Computed values

Within MACE-MPA-0 (machine-learned potential), ZrIrCoAl intermetallic in F-43m (-1.2% (001) biaxial strain) is found to have a V/N of 15.1 Å³ per atom.

cadmium carbodiimide in C2/m was studied in DFT (r2SCAN), where its V/N equals 13.3 Å³ per atom. In the lab, CdCN2 (R-3m) shows a volume of 13.10 Å³/atom (diffraction).

ordered Mg0.75Hg0.25S in P-43m (+2% (110) biaxial strain) was studied in vdW-DF-cx, where its V/N equals 24.4 Å³ per atom.

the iron titanium silicide Fe4TiSi3 in P4/mmm was studied in DFT (PBEsol), where its V/N equals 10.7 Å³ per atom.

Within hybrid DFT (HSE06), alpha-VIr in Cmmm (-1.5% uniaxial strain along [100]) is found to have a V/N of 13.3 Å³ per atom. Measurements on unstrained VIr (Cmmm) find a volume of 13.67 Å³/atom (diffraction).

Within r²SCAN+D3(BJ)-ATM+SOC, the silver mercury gallium telluride AgHg2GaTe4 in I-42m (-2.4% (001) biaxial strain) is found to have a V/N of 31.9 Å³ per atom.

the calcium beryllium phosphide CaBe2P2 in P-3m1 was studied in BEEF-vdW, where its V/N equals 16.1 Å³ per atom.

Within optPBE-vdW, RhCu2In intermetallic in Cmmm is found to have a V/N of 14.9 Å³ per atom.

Within DFT (PBEsol), Cd3Mn3Se4Te2 in P3m1 (remark: not the ground state) is found to have a V/N of 28.2 Å³ per atom.

LiHfIrPb intermetallic in F-43m was studied in DFT (r2SCAN), where its V/N equals 17.2 Å³ per atom.

Within SevenNet-0 (machine-learned potential), ZrRh2 intermetallic in P6_3/mmc is found to have a V/N of 16.5 Å³ per atom.

Within AM05, the zirconium tungsten cobalt silicide ZrWCoSi2 in I-4m2 (+3% (110) biaxial strain) is found to have a V/N of 15.4 Å³ per atom.

the yttrium scandium phosphide YScP in I4/mmm was studied in MACE-MPA-0 (machine-learned potential), where its V/N equals 20.7 Å³ per atom.

Within SCAN+rVV10, the chromium tungsten nitride CrWN2 in Pmm2 is found to have a V/N of 9.1 Å³ per atom.

SrPbSeO6 in P312 was studied in DFT (PBEsol), where its V/N equals 14.3 Å³ per atom.

Within DFT-LDA, Cu5In intermetallic in C2/m (-1.5% (001) biaxial strain) is found to have a V/N of 12.2 Å³ per atom.